Computed values

Q: What does r2SCAN give for CoS2 (Pa-3, cubic)?
A: The ΔHf is -0.46 eV atom⁻¹.
Experiment gives it a formation enthalpy of -140.2 kJ/mol (cattierite, 298 K).

Task: estimate the r2SCAN result for Sc2CoGe2 (C2/m).
Answer: ΔHf -0.76 eV atom⁻¹

Q: What does r2SCAN give for Mg4CuIn (C2/c, monoclinic)?
A: The ΔHf is -0.09 eV atom⁻¹.

Task: estimate the r2SCAN result for Ba2SrTi3O9 (Cmm2, orthorhombic).
Answer: ΔHf -3.42 eV atom⁻¹

Q: What does r2SCAN give for Sr2Bi3Nb3O14 (P-1, triclinic)?
A: The ΔHf is -2.47 eV atom⁻¹.

Task: estimate the r2SCAN result for KNb6Se8 (P-3, trigonal).
Answer: ΔHf -1.09 eV atom⁻¹

Task: estimate the r2SCAN result for HfTi2C3 (Immm, orthorhombic).
Answer: ΔHf -0.97 eV atom⁻¹

Task: estimate the r2SCAN result for alpha-Ce3Al.
Answer: ΔHf -0.21 eV atom⁻¹
Experiment gives it a formation enthalpy of -110 kJ/mol (give or take 0.02, at 300 K, by direct isoperibol calorimetry).

Task: estimate the HSE06+D3 result for Ba2GeP2 (P21/c, monoclinic).
Answer: ΔHf -1.05 eV atom⁻¹

Task: estimate the r2SCAN result for Li5ScO4 (P2/m, monoclinic).
Answer: ΔHf -2.46 eV atom⁻¹

Q: What does r2SCAN give for VO (Pmmn)?
A: The ΔHf is -2.23 eV atom⁻¹.
Experimentally, VO (Fm-3m) has a formation enthalpy of -100 kcal/mol (298 K).

Q: What does r2SCAN give for La2Pd4GaGe3 (P-4m2, tetragonal)?
A: The ΔHf is -0.90 eV atom⁻¹.

Q: What does r2SCAN+rVV10 give for Rb2Pd3S4 (Fddd)?
A: The ΔHf is -0.85 eV atom⁻¹.

Q: What does r2SCAN give for GdTa4O12 (Pm, monoclinic)?
A: The ΔHf is -3.06 eV atom⁻¹.

Task: estimate the r2SCAN+rVV10 result for ZnMnTe2 (P-4m2, tetragonal).
Answer: ΔHf -0.53 eV atom⁻¹

Task: estimate the r2SCAN+rVV10 result for Ba2Bi2O5 (P21/c, monoclinic).
Answer: ΔHf -2.16 eV atom⁻¹